## cubic SrEuMgWO6 [F-43m]
r2SCAN shifted to the HSE06 gap results
n_∞: 2.34
electronic dielectric constant: 5.47
refractive index at a wavelength of 589 nm: 2.50
direct absorption edge (α = 1 μm⁻¹): 1.69 eV
computed E_onset − E_g: 0.05 eV
direct absorption edge (α = 10 μm⁻¹): 1.78 eV

## orthorhombic Ba2La2O5 (barium lanthanum oxide) [Pnma]
r2SCAN shifted to the HSE06 gap results
n_∞: 1.91
electronic dielectric constant: 3.66
refractive index at a wavelength of 589 nm: 1.95
long-wavelength Δn: 0.011
optical anisotropy Δn (589 nm): 0.012
Abbe number V_d: 33

## orthorhombic Bi2O2(SeO4) [Ccce]
r2SCAN shifted to the HSE06 gap results
n_∞: 2.21
electronic dielectric constant: 4.88
refractive index at a wavelength of 589 nm: 2.28
long-wavelength Δn: 0.034
optical anisotropy Δn (589 nm): 0.041
Abbe number V_d: 24

## monoclinic calcium thiosilicate [P21/m]
r2SCAN shifted to the HSE06 gap results
n_∞: 2.19
electronic dielectric constant: 4.78
refractive index at a wavelength of 589 nm: 2.26
long-wavelength Δn: 0.043
optical anisotropy Δn (589 nm): 0.045
Abbe number V_d: 22

## Ba5In2As6 [Pbam]
r2SCAN+rVV10 shifted to the HSE06 gap results
n_∞: 3.20
electronic dielectric constant: 10.2
refractive index at a wavelength of 589 nm: 3.39
long-wavelength Δn: 0.184
optical anisotropy Δn (589 nm): 0.279
direct absorption edge (α = 1 μm⁻¹): 1.15 eV

## CsNaHgSe2 [Cmme]
r2SCAN+rVV10 shifted to the HSE06 gap results
n_∞: 2.17
electronic dielectric constant: 4.72
refractive index at a wavelength of 589 nm: 2.31
long-wavelength Δn: 0.251
optical anisotropy Δn (589 nm): 0.311
Abbe number V_d: 11

## monoclinic bismuth scandium oxide [P21/c]
r2SCAN shifted to the HSE06 gap results
n_∞: 2.25
electronic dielectric constant: 5.05
refractive index at a wavelength of 589 nm: 2.32
long-wavelength Δn: 0.064
optical anisotropy Δn (589 nm): 0.071
Abbe number V_d: 22

## CaPbLa2O6 [R3]
r2SCAN shifted to the HSE06 gap results
n_∞: 2.04
electronic dielectric constant: 4.18
refractive index at a wavelength of 589 nm: 2.10
long-wavelength Δn: 0.062
optical anisotropy Δn (589 nm): 0.067
Abbe number V_d: 25

## tetragonal Cs2NiAuBr6 (cesium nickel gold bromide) [I4/mmm]
r2SCAN+U+rVV10 shifted to the HSE06 gap results
n_∞: 2.44
electronic dielectric constant: 5.95
refractive index at a wavelength of 589 nm: 3.41
long-wavelength Δn: 0.489
optical anisotropy Δn (589 nm): 1.194
direct absorption edge (α = 1 μm⁻¹): 1.65 eV

## KGaGeSe3 [Cmcm]
r2SCAN+rVV10 shifted to the HSE06 gap results
n_∞: 2.97
electronic dielectric constant: 8.80
refractive index at a wavelength of 589 nm: 2.90
long-wavelength Δn: 0.805
optical anisotropy Δn (589 nm): 0.375
direct absorption edge (α = 1 μm⁻¹): 1.36 eV

## tetragonal intermetallic CsRb2Ga9 [I-4m2]
r2SCAN shifted to the HSE06 gap results
n_∞: 5.02
electronic dielectric constant: 25.3
refractive index at a wavelength of 589 nm: 4.76
long-wavelength Δn: 0.518
optical anisotropy Δn (589 nm): 1.458
direct absorption edge (α = 1 μm⁻¹): 0.73 eV

## zinc-blende CdTe [F-43m]
r2SCAN+rVV10 shifted to the HSE06 gap results
n_∞: 2.68
electronic dielectric constant: 7.17
refractive index at a wavelength of 589 nm: 2.99
direct absorption edge (α = 1 μm⁻¹): 1.61 eV
computed E_onset − E_g: 0.03 eV
direct absorption edge (α = 10 μm⁻¹): 2.80 eV
lab value: refractive index = 2.7 (at 3000 nm), electronic permittivity = 7.21

## monoclinic Y(CH3ON)2(HCO2)3 [C2]
r2SCAN shifted to the HSE06 gap results
n_∞: 1.60
electronic dielectric constant: 2.56
refractive index at a wavelength of 589 nm: 1.62
long-wavelength Δn: 0.041
optical anisotropy Δn (589 nm): 0.043
Abbe number V_d: 51

## orthorhombic NaCd2Cl5 (sodium cadmium chloride) [Cmcm]
r2SCAN+rVV10 shifted to the HSE06 gap results
n_∞: 1.74
electronic dielectric constant: 3.02
refractive index at a wavelength of 589 nm: 1.77
long-wavelength Δn: 0.020
optical anisotropy Δn (589 nm): 0.022
Abbe number V_d: 34

## Rh(O2)F4 [P-1]
r2SCAN+rVV10 shifted to the HSE06 gap results
n_∞: 2.87
electronic dielectric constant: 8.26
refractive index at a wavelength of 589 nm: 1.46
long-wavelength Δn: 2.524
optical anisotropy Δn (589 nm): 0.952
direct absorption edge (α = 1 μm⁻¹): 0.75 eV

## trigonal Rb3ScV2O8 (rubidium scandium vanadium oxide) [P-3m1]
r2SCAN shifted to the HSE06 gap results
n_∞: 1.87
electronic dielectric constant: 3.49
refractive index at a wavelength of 589 nm: 1.91
long-wavelength Δn: 0.036
optical anisotropy Δn (589 nm): 0.037
Abbe number V_d: 28